Simulation summary

Q: What does r2SCAN+rVV10 give for PtCu6Al7 (space group P2/m)?
A: The average volume per atom is 13.1 Å³ per atom.

Task: estimate the r²SCAN result for Sr2IrZn (space group P21/m).
Answer: average volume per atom 27.8 Å³ per atom

Task: estimate the HSE06+D3 result for SbAlCl6 (space group C2/m) ((010) biaxial strain, ε = -0.5%).
Answer: average volume per atom 32.0 Å³ per atom

Task: estimate the PET-OMat-S (machine-learned potential) result for Ba3GeS4 (space group P4/mmm).
Answer: average volume per atom 31.0 Å³ per atom

Task: estimate the rev-vdW-DF2 result for Sn2WSe4Te2 (space group P3m1).
Answer: average volume per atom 26.1 Å³ per atom

Task: estimate the SevenNet-l3i5 (machine-learned potential) result for Ba2HfGeO6 (space group P4/mmm).
Answer: average volume per atom 13.8 Å³ per atom

Task: estimate the HSE06 result for LuRu2BP (space group Cmcm).
Answer: average volume per atom 14.4 Å³ per atom

Task: estimate the HSE06 result for TiNb2Pb (space group P42/mmc).
Answer: average volume per atom 18.8 Å³ per atom

Q: What does HISS give for NiAg7 (space group Fm-3m)?
A: The average volume per atom is 16.8 Å³ per atom.

Task: estimate the r2SCAN+D3(BJ) result for CO2 (space group P42/mnm) (at 2 GPa).
Answer: average volume per atom 12.2 Å³ per atom
Experimentally, CO2 (Pa-3) at ambient pressure has a volume of 14.82 Å³/atom (150 K, diffraction).

Task: estimate the HSE06 result for Au2HgSiSe4 (space group I-42m).
Answer: average volume per atom 25.4 Å³ per atom

Q: What does SOGGA11 give for Nb3Ir2 (space group P4/mmm)?
A: The average volume per atom is 16.4 Å³ per atom.

Q: What does r2SCAN+D3(BJ) give for α-MoB2 ((11-20) biaxial strain, ε = -3%)?
A: The average volume per atom is 8.3 Å³ per atom.
As measured, unstrained MoB2 (P6/mmm) has a volume of 8.27 Å³/atom (diffraction).

Q: What does SevenNet-0 (machine-learned potential) give for IrNi2AgO6 (space group R3)?
A: The average volume per atom is 11.3 Å³ per atom.

Task: estimate the rVV10 result for C4H5N3Se (space group P-1) (pressure: 4.5 GPa).
Answer: average volume per atom 9.1 Å³ per atom

Task: estimate the MACE-MPA-0 (machine-learned potential) result for ordered CaPtSi0.75Ge0.25 (space group R3).
Answer: average volume per atom 22.0 Å³ per atom

Task: estimate the PBEsol result for MoMn3B4 (space group Pm).
Answer: average volume per atom 8.7 Å³ per atom

Q: What does r2SCAN+rVV10 give for CoNi2Ge (space group P4/mmm) (remark: doubtful)?
A: The average volume per atom is 11.2 Å³ per atom.

Task: estimate the r²SCAN result for Nb2V2PdIn (space group Cmm2) (uniaxial [010] strain of -0.8%).
Answer: average volume per atom 16.3 Å³ per atom

Task: estimate the HSE06 result for ordered In0.625Al0.125Ga0.25P0.125As0.875 (space group Pm) ((100) biaxial strain, ε = -4.5%).
Answer: average volume per atom 24.4 Å³ per atom

Q: What does r²SCAN give for RuCoPbO6 (space group P-31c)?
A: The average volume per atom is 12.0 Å³ per atom.

Q: What does PET-MAD-S 1.6 (machine-learned potential) give for HgSiSbAs (space group I212121)?
A: The average volume per atom is 27.2 Å³ per atom.

Q: What does r²SCAN give for PdNi6Co3Sn2 (space group P-3m1)?
A: The average volume per atom is 12.7 Å³ per atom.

Task: estimate the PBEsol result for Ti2Ag3 (space group I4/mmm) (pressure: 5 GPa).
Answer: average volume per atom 16.0 Å³ per atom

Task: estimate the non-SCC DFTB (tight binding) result for 3C-SiC (space group F-43m).
Answer: average volume per atom 10.5 Å³ per atom
Measurements on it find a volume of 10.35 Å³/atom (diffraction).

Q: What does r²SCAN give for Sc4TiSe3 (space group Cmmm) (remark: not the ground state)?
A: The average volume per atom is 21.3 Å³ per atom.

Q: What does r²SCAN give for ordered Sr0.5Ca1.5Ge3 (space group Pm)?
A: The average volume per atom is 28.5 Å³ per atom.

Q: What does MACE-MPA-0 (machine-learned potential) give for CaCu4SbAs (space group Cmmm) (pressure: 3 GPa)?
A: The average volume per atom is 16.7 Å³ per atom.

Task: estimate the PET-MAD-S 1.6 (machine-learned potential) result for AuSnSb (space group P213) ((001) biaxial strain, ε = +1%).
Answer: average volume per atom 25.2 Å³ per atom

Q: What does r²SCAN give for Ni2FeTaO6 (space group R3)?
A: The average volume per atom is 10.4 Å³ per atom.

Task: estimate the vdW-DF2 result for rutile-type PdF2 (TiO2 (rutile) type input geometry).
Answer: average volume per atom 14.8 Å³ per atom
In experiments on it, the volume is 13.64 Å³/atom (diffraction).

Q: What does PBEsol give for LaAuZn2Si (space group Imm2) (uniaxial [100] strain of -1.2%)?
A: The average volume per atom is 18.8 Å³ per atom.